First-principles data

Formula, Space group, System, measured, Functional, Volume [Å³ per atom]
intermetallic RuAgCu2, "P2/m, #10", -, -, optB86b-vdW, 13.7
RbKSc2As2O, "I4mm, #107", -, -, SevenNet-l3i5 (machine-learned potential), 24.2
NdGeSi, "Cmcm, #63", -, -, PBEsol, 21.6
Tl2RuCl2Br4, "C2/m, #12", -, -, PBEsol, 27.0
intermetallic CsRbAgBi, "P2_1/m, #11", -, -, PBEsol, 40.1
BaAg2GeSe3S, "Cm, #8", +1.5% equibiaxial strain in (010), -, r2SCAN, 26.6
lead molybdenum oxide PbMoO4, "I4_1/amd, #141", -, PbMoO4 (I41/a): volume = 14.90 Å³/atom (diffraction), r2SCAN-L, 17.2
C22H18N2O2S4, "P2_1/c, #14", -, "volume = 11.51 Å³/atom (298 K, diffraction)", HSE06+D3(BJ), 10.9